Formula, Space group, Case, Theory, Remark, Result, experiment
RhTi2, #63, "neutral Ti monovacancy (next to 4 Rh and 10 Ti), calculated in a cell of 36 atoms", r2SCAN meta-GGA, -, density of states within about 0.4 eV of the Fermi level 0.877 states/eV per atom, -
Zn8S3Te5, #6, "Cu dopant on a Zn site (site 6 of 8), 1 out of 16", r2SCAN meta-GGA, -, substitution energy 1.15 eV, -
SnOsNbLi, #216, -, r2SCAN meta-GGA, -, lattice constant a 6.330 Å; density 10.70 g/cm³; mean distance to the nearest neighbour 2.741 Å; shortest distance between two atoms 2.741 Å, -
RuNb3, -, "(010) film, ~9 Å thick ({110} of the parent cubic lattice), outermost Nb replaced by Mo", r2SCAN meta-GGA, doubtful, density of states within about 0.2 eV of the Fermi level 0.983 states/eV per atom, -
Pd6Ca2Sb, #12, "(1 0 0) surface plane, thickness t = 19.0 Å", rev-vdW-DF2, -, work function 4.00 eV, -
UOS, P4/nmm, -, r2SCAN meta-GGA, -, formation energy -2.81 eV/atom, -
MgHgSeTe, #160, "In dopant on a Hg site, 1 out of 7", DFT (PBEsol), doubtful, substitution energy -0.30 eV, -
Ir4Ta2ScYSbP3, #6, -, r2SCAN meta-GGA, doubtful, hole mass (harmonic mean over directions) 0.617 m_e, -
Cr4MoNb, #216, "W dopant on a Mo site, 1 out of 4", AM05, doubtful: it includes the strain energy of another functional's geometry, substitution energy -0.16 eV, -
Ag2RhF8, #12, -, r2SCAN meta-GGA, doubtful: it relaxed to a cell whose proportions differ from the given one's by over 8%, lowest optical phonon at the zone centre (negative if imaginary) -210.4 cm⁻¹, -
La4GeAsS2, #10, -, r2SCAN meta-GGA, -, lattice constant a 7.407 Å; lattice constant b 4.317 Å; lattice constant c 7.476 Å, -
A15 Fe, #223, "(0 0 1) surface plane, thickness t = 7.2 Å", HSE06 hybrid DFT, -, work function 3.64 eV, Fe (Im-3m): work function = 4.67 eV ((001) face)
Al4Ni, #139, "neutral Ni monovacancy, calculated in a cell of 45 atoms", DFT (PBEsol), doubtful, density of states within about 0.4 eV of the Fermi level 0.384 states/eV per atom, -
Al3PdLa3Si2, #157, "Cu dopant on a Si site, 1 out of 12", HSE06 hybrid DFT, -, density of states within about 0.4 eV of the Fermi level 0.370 states/eV per atom, -
WTa2N3, #187, "(11-20) surface plane, thickness t = 7.3 Å", DFT (PBEsol), -, surface energy 2.76 J/m2, -
ZnSnSeTe, #186, "sheet, 1 monolayer", r²SCAN+rVV10, doubtful, ionization energy 6.32 eV, -